Calculated properties

orthorhombic SrZnO2 [Cmcm] | r2SCAN, of the electrons alone, at long wavelengths | birefringence 0.065 | refractive index 1.967
CaNb2O6 [Pnma] | r2SCAN, of the electrons alone, at long wavelengths | birefringence 0.284 | refractive index 2.235; vs experiment: CaNb2O6 (fersmite, Pbcn): refractive index 2.19 (at 589 nm, greatest principal value, natural mineral, about 6 wt% rare-earth oxides and 2 wt% TiO2)
hexagonal SiO2 [P-62c] | r2SCAN, of the electrons alone, at long wavelengths | birefringence 0.023 | refractive index 1.365; vs experiment: SiO2 (quartz (amethyst), P3121): size of the birefringence 0.009 (single crystal); SiO2 (quartz, P3121): refractive index 1.55 (visible range)
Ge2Si [P43212] | r2SCANh, of the electrons alone, at long wavelengths | birefringence 0.358 | refractive index 4.472
hexagonal SiC [P63/mmc] | r2SCANh, of the electrons alone, at long wavelengths | birefringence 0.122 | refractive index 2.758; vs experiment: SiC (6-layer polytype, P63mc): size of the birefringence 0.043 (at 589 nm, Thibault's sodium-light value); SiC (P63mc): refractive index 2.68 (single crystal, single value for birefringent crystal)
tetragonal SrO2 [I4/mmm] | r2SCAN, of the electrons alone, at long wavelengths | birefringence 0.082 | refractive index 1.761
rhombohedral Gd6WO12 [R-3] | HSE06, on the structure from r2SCAN, of the electrons alone, at long wavelengths | birefringence 0.051 | refractive index 2.034
Sc3Ge2SbTe8 [Cm] | r2SCAN, of the electrons alone, at long wavelengths | birefringence 0.374 | refractive index 4.096
trigonal ordered Ra2BaHf2.5Ti0.5O9 [P-3m1] | r2SCAN, of the electrons alone, at long wavelengths | birefringence 0.005 | refractive index 2.148
monoclinic Sb4O2TeSeS2 [Cm] | HSE06+D3, of the electrons alone, at long wavelengths | birefringence 0.680 | refractive index 3.299
AlW3O8 [P-1] | PBEsol+U, on the structure from r2SCAN+U, of the electrons alone, at long wavelengths | birefringence 0.139 | refractive index 2.404
orthorhombic InGeP [Pmn21] | r2SCAN, of the electrons alone, at long wavelengths | birefringence 0.043 | refractive index 3.490
orthorhombic ordered CsCd0.5Zn0.5AuTe2 [C222] | r2SCANh, of the electrons alone, at long wavelengths | birefringence 0.369 | refractive index 2.336
triclinic SmAc3Be4O10 [P1] | r2SCAN, of the electrons alone, at long wavelengths | birefringence 0.046 | refractive index 2.007
orthorhombic MnTiO4 [Cmmm] | HSE06, on the structure from r2SCAN, of the electrons alone, at long wavelengths | birefringence 0.293 | refractive index 2.679
triclinic Sc2(CH2O2N)(OCN)(OH)3F [P1] | HSE06, of the electrons alone, at long wavelengths | birefringence 0.196 | refractive index 1.592
monoclinic HfP2O7 [P21] | r2SCAN, of the electrons alone, at long wavelengths | birefringence 0.051 | refractive index 1.622
monoclinic MgAl2HfN4 [Pc] | r2SCAN, of the electrons alone, at long wavelengths | birefringence 0.082 | refractive index 2.194
monoclinic ordered ScTa0.1Nb0.9O4 [C2] | r2SCAN, of the electrons alone, at long wavelengths | birefringence 0.083 | refractive index 2.273
orthorhombic CsNbO2F2 [Amm2] | r2SCAN, of the electrons alone, at long wavelengths | birefringence 0.314 | refractive index 1.811
V7SbO20 [P1] | r2SCAN, of the electrons alone, at long wavelengths | birefringence 0.504 | refractive index 2.675
tetragonal Fe2WO6 [P42/mnm] | HSE06, on the structure from r2SCAN+U, of the electrons alone, at long wavelengths | birefringence 0.104 | refractive index 2.460
CaCdSiS4 [Ama2] | r2SCAN, of the electrons alone, at long wavelengths | birefringence 0.207 | refractive index 2.270
wurtzite BeO | r2SCAN, of the electrons alone, at long wavelengths | birefringence 0.016 | refractive index 1.717; vs experiment: size of the birefringence 0.015 (bromellite, at 589 nm), refractive index 1.73 (wurtzite, at 589 nm, 293 K)
monoclinic ordered Hf0.5Ti0.5O2 [P2/c] | r2SCAN, of the electrons alone, at long wavelengths | birefringence 0.138 | refractive index 2.321; vs experiment: Hf0.5Ti0.5O2 (orthorhombic, Pbcn): refractive index 2.2 (film, at 550 nm, annealed, XPS Hf:Ti 0.38:0.62)
orthorhombic CaAlAsO4 [Ccc2] | r2SCAN, of the electrons alone, at long wavelengths | birefringence 0.042 | refractive index 1.773
orthorhombic TiGe2O6 [Pnnm] | r2SCAN, of the electrons alone, at long wavelengths | birefringence 0.193 | refractive index 2.222
hexagonal KLiSn2Te3 [P63/mmc] | r2SCANh, of the electrons alone, at long wavelengths | birefringence 0.726 | refractive index 3.097
orthorhombic KCaBrCl4 [Pnma] | HSEsol, of the electrons alone, at long wavelengths | birefringence 0.451 | refractive index 1.639
Ba3La4O9 [R3] | r2SCAN, of the electrons alone, at long wavelengths | birefringence 0.013 | refractive index 1.991
ZnTiWO6 [P3] | HSE06, of the electrons alone, at long wavelengths | birefringence 0.364 | refractive index 2.160
tetragonal CaYAlO4 [I4mm] | r2SCAN, of the electrons alone, at long wavelengths | birefringence 0.032 | refractive index 1.953; vs experiment: CaYAlO4 (I4/mmm): refractive index 1.9077 (at 589 nm, middle principal value)